Computed values

Compound	Space group	observed	Theory	Volume [Å³/atom]
C₁₃H₁₃N₃O₅	P1̄	-	r2SCAN+rVV10	9.2
Ba4PtGa4	P42/nmc	-	r2SCAN	32.5
Nb₃Fe₈Cu	R3m	-	r2SCAN	13.2
HfTi2Ga	Cmcm	-	r2SCAN	18.0
Y2Ni3AgGe4	P-4m2	-	r2SCAN	16.6
Rb₂USCl₅	I4mm	-	r2SCAN+U	31.3
CaFe2AmO6	P21	-	r2SCAN+U	11.6
Ni₂₁InB₂₀	Pm3̄m	volume 8.79 Å³/atom (293 K, diffraction)	r2SCAN	8.6
NbVIr₂Sn₂	Pm	-	r2SCAN	19.2
CsCO₃	P2₁/c	-	r2SCAN	17.9
Sc₂CrFe₃	P6₃/mmc	-	r2SCAN	15.1
Hf₂MnFe₃	R3̄m	-	r2SCAN	14.6
Rb₂Tl₂RhO₆	C2/m	-	r2SCAN	16.9
LaScPd	P4/nmm	-	r2SCAN	25.2
AgZn₆Al₂	C2/m	-	r2SCAN	16.1
In₂Mo₂O₇(SeO₃)₂·H₂O	C2/c	volume 13.02 Å³/atom (293 K, diffraction)	r2SCAN	13.2